First-principles data

Q: What does PET-OMAD-S (machine-learned potential) give for Y2NiPdAs2 (Pmc21, No. 26)?
A: The volume per atom is 18.7 Å³ per atom.

Task: estimate the PET-OMAD-S+D3(BJ) (machine-learned potential) result for SnBr3 (R-3).
Answer: volume per atom 35.4 Å³ per atom

Q: What does hybrid DFT (HSE06) give for KLi2InF6 (R-3)?
A: The volume per atom is 15.2 Å³ per atom.

Q: What does DFT (r2SCAN) give for TiMoCo6 (P-6m2, No. 187) (-3% (0001) biaxial strain)?
A: The volume per atom is 10.7 Å³ per atom.

Task: estimate the DFT (r2SCAN) result for Y3Cu4Ge4 (Immm) (-1.5% uniaxial strain along [001]).
Answer: volume per atom 17.3 Å³ per atom

Q: What does DFT (LDA) give for RhPdIn2 (P4/mmm, No. 123) (relaxed from P4/mmm polymorph 1)?
A: The volume per atom is 16.4 Å³ per atom.

Task: estimate the MACE-MPA-0 (machine-learned potential) result for Ta5Mn4Rh (P4/mmm, No. 123).
Answer: volume per atom 14.7 Å³ per atom

Task: estimate the r2SCAN+D3(BJ) result for C4H10N2S4 (P21/c, No. 14) (under 6 GPa) (remark: doubtful: the k-mesh, or the interpolation on it, may be too coarse).
Answer: volume per atom 8.9 Å³ per atom

Task: estimate the SevenNet-l3i5 (machine-learned potential) result for NbZrInC (P-3m1, No. 164).
Answer: volume per atom 17.4 Å³ per atom

Task: estimate the MACE-MPA-0 (machine-learned potential) result for Zn2SSe (Pmmn, No. 59).
Answer: volume per atom 17.9 Å³ per atom

Task: estimate the DFT (r2SCAN) result for CoPtCuAl5 (P4mm).
Answer: volume per atom 13.8 Å³ per atom

Task: estimate the BEEF-vdW result for NaAc2FeO6 (Fm-3m) (remark: not the ground state).
Answer: volume per atom 13.0 Å³ per atom

Task: estimate the DFT (PBEsol) result for CoRh3Sb4S4 (R3, No. 146).
Answer: volume per atom 17.5 Å³ per atom

Task: estimate the DFT (PBEsol) result for VMnFeGa (P-43m, No. 215).
Answer: volume per atom 11.5 Å³ per atom

Q: What does PET-OMat-S (machine-learned potential) give for CaCu5-type YCo5 (+1% [11-20] uniaxial strain)?
A: The volume per atom is 13.8 Å³ per atom.
In experiments on unstrained YCo5 (P6/mmm), the volume is 14.02 Å³/atom (diffraction).

Task: estimate the DFT (r2SCAN) result for BaCoO2 (P4/nmm) (remark: not the ground state).
Answer: volume per atom 14.9 Å³ per atom
Experiment gives BaCoO2 (P3121) a volume of 16.62 Å³/atom (diffraction).